First-principles data

- AlN (F-43m), at 3 GPa: MS2 calculated E_gap 3.64 eV; vs experimental value: AlN (zinc blende, F-43m) at ambient pressure: band gap 5.34 eV (indirect)
- MgSnO₂ (No. 99): LDA atomic volume 16.5 Å^3/atom
- ordered Sc₀.₅Al₀.₅N (No. 115): r2SCAN directionally averaged hole effective mass (harmonic mean) 1.918 m₀
- ordered Sn₀.₅Ge₀.₅O₂, isolated sheet: HSE06+D3(BJ) valence band maximum below the vacuum level 9.69 eV
- CoV₂S₂Se₂ (No. 8), +1% equibiaxial strain in (001), other strain components zero: LDA mean distance to the closest neighbouring atom 2.303 Å, shortest V–neighbor distance in the first coordination shell 2.260 Å, longest V bond length in the first coordination shell 2.810 Å
- rocksalt InN (No. 225): PBEsol crystallographic density D_x 8.560 g/cm³, mean distance to the closest neighbouring atom 2.320 Å, a-axis lattice constant 4.641 Å, mean In-site bond distance (CN = 6) 2.320 Å; vs experimental value: InN (wurtzite, P63mc): density 6.78 g/cm³
- La₄N₂Se₃ (No. 58), constrained to the La₄N₂S₃ lattice: PBE directionally averaged hole effective mass (harmonic mean) 0.995 m₀
- EuH2 (Pnma): PBEsol longest H bond length in the first coordination shell 2.905 Å
- CaHfRu₄Ge₄ (No. 12), sheared by +2.4% between the [001] and [010] axes: MS2 calculated E_gap 0.00 eV
- MoSTe, isolated sheet: vdW-DF-cx (remark: doubtful) CBM depth below vacuum 3.36 eV
- hexagonal ReB₂, +2% axial strain along [11̄00] at fixed cross-section: PBEsol (remark: without LO-TO splitting) highest Γ-point phonon frequency 785 1/cm
- Cd₂SnGeO₆ (No. 146), +1% equibiaxial strain in (0001), other strain components zero: PBE+D3+SOC calculated smallest direct gap 0.357 eV
- ordered Sn₁.₅Si₁.₅P₄ (No. 174): PBEsol a-axis lattice constant 10.15 Å, unit-cell edge length c 3.859 Å, crystallographic density D_x 3.315 g/cm³, mean distance to the closest neighbouring atom 2.333 Å, shortest Si–neighbor distance in the first coordination shell 2.238 Å, longest Si bond length in the first coordination shell 2.308 Å
- CaB₆ (No. 221): r2SCAN K_0 155 GPa; vs experimental value: bulk modulus 170 GPa (powder, synchrotron XRD in a diamond anvil cell at room temperature)
- rocksalt YAs: PBEsol crystallographic density D_x 5.721 g/cm³, mean distance to the closest neighbouring atom 2.876 Å, a-axis lattice constant 5.751 Å, mean Y-site bond distance (CN = 6) 2.876 Å; vs experimental value: density 5.59 g/cm³ (cubic), a = 5.786 Å (NaCl type)
- Ta2Nb3N5 (P-6m2): PBEsol (remark: doubtful) D(E) averaged from about 0.2 eV below to about 0.2 eV above E_F 0.084 states/eV per atom
- InGa4AlAs6 (P3m1), -1.5% uniaxial strain along [0001], other dimensions held: PBEsol strain energy per atom 2.556 meV per atom, uniaxial stress (tension positive) -2.259 GPa
- TiNbAl₆ (No. 65): PET-MAD-S 1.6 (machine-learned potential) Voigt–Reuss–Hill shear modulus 94.14 GPa, E_VRH 219.9 GPa, Poisson's ratio (Voigt–Reuss–Hill average) 0.168, isotropic aggregate V_P 7.670 km/s, polycrystalline transverse sound velocity 4.845 km/s, Debye temperature (elastic) 634.3 K
- SrMnOsO₄ (No. 107): r2SCAN atomic volume 12.8 Å^3/atom
- CuPt-ordered In₀.₅Al₀.₅P, -3.6% equibiaxial strain in (0001), other strain components zero: PW91 m_e* 0.31 m₀
- ordered GaP₀.₆As₀.₄ (No. 119), constrained to the In₅P₃As₂ lattice: PBEsol mean distance to the closest neighbouring atom 2.571 Å, mean Ga-site bond distance (CN = 4) 2.582 Å
- ordered Ge₀.₁₂₅Si₀.₈₇₅ (No. 25), at p = 4 GPa: PET-OMat-S (machine-learned potential) atomic volume 19.9 Å^3/atom
- Co₃Ag (No. 47), biaxial ε_∥ = +1.5%, (001) plane: r2SCAN net magnetic moment μ 1.43 μB per atom
- CrMoC₂ (No. 166), biaxial ε_∥ = +2%, (0001) plane: rSCAN D(E) averaged from about 0.2 eV below to about 0.2 eV above E_F 0.400 states/eV per atom, avg. Fermi velocity v_F 3.813 10⁵ m/s, electron spin polarization in an energy window around E_F 6.88 %, largest on-site spin moment 2.437 Bohr magnetons, strain energy per atom 12.12 meV per atom, average in-plane normal stress (+ tensile, − compressive) 10.23 GPa